compound, symmetry, system, experiment, functional, remark, result
Heusler InMnAu₂, -, on the lattice of MgMnAu2, -, r²SCAN, -, density of states within about 0.2 eV of the Fermi level 0.352 states/eV per atom; mean Fermi velocity 9.667 10⁵ m/s; spin polarisation near the Fermi level -30.57 %; largest spin moment on one atom 4.087 μB
NbPd₆Cu, "Amm2, no. 38", -, -, r²SCAN, -, longest distance from Pd to its first shell of neighbours 2.866 Å
In₄HgTe₃, "Pmmm, no. 47", -, -, GGA-PBEsol, -, volume 28.9 Å³ per atom
Zr2HfS2Se4, P3m1, +0.75% biaxial strain in the (0001) plane, -, r2SCAN+rVV10, -, onset of strong absorption (10 per μm) 1.702 eV; reflectance at 589 nm 41.80 %; refractive index at 589 nm 3.988; extinction coefficient at 589 nm 1.590; refractive index at 193 nm 1.814; extinction coefficient at 193 nm 2.099
ScInPbCl₆, "P312, no. 149", -, -, GGA-PBEsol, -, elastic constant C33 14.59 GPa; elastic constant C44 6.81 GPa; Poisson's ratio (Hill average) 0.370; longitudinal speed of sound in a polycrystal 2.621 km/s; transverse speed of sound in a polycrystal 1.190 km/s; elastic Debye temperature 127.6 K
Na₂CdBr₄, "Cmmm, no. 65", -2.25% uniaxial strain along [001], -, rSCAN, -, volume 28.8 Å³ per atom
V₅Te₄, "I4/m, no. 87", -, -, r²SCAN, doubtful, density of states within about 0.2 eV of the Fermi level 0.231 states/eV per atom; spin polarisation near the Fermi level 10.15 %; largest spin moment on one atom 2.418 μB
Sn2Cd3Se2Te3, R-3m, -, -, r²SCAN, -, formation energy -0.42 eV per atom
Sr₂CuPd₃P₄, "P-4m2, no. 115", -, -, LDA (VWN), -, calculated band gap 0.00 eV
SrAl₂ZrO₆, "R32, no. 155", -, -, GGA-PBEsol, -, volume 10.2 Å³ per atom
Mn3Fe2Co2, Fmmm, +2.4% uniaxial strain along [001], -, r²SCAN, -, longest distance from Co to its first shell of neighbours 2.941 Å; mean transverse strain -0.561 %
C₇H₅NO₅, "P-1, no. 2", +1.6% biaxial strain in the (100) plane, "C7H5NO5 (P-1): a = 5.123, b = 8.776, c = 9.268 Å (120 K, X-ray diffraction, on the paper's own axes)", HSE06+D3, -, lattice constant b 8.937 Å; lattice constant c 9.444 Å; density 1.692 g/cm³; mean distance to the nearest neighbour 1.151 Å; shortest distance from C to its first shell of neighbours 1.078 Å; longest distance from C to its first shell of neighbours 1.464 Å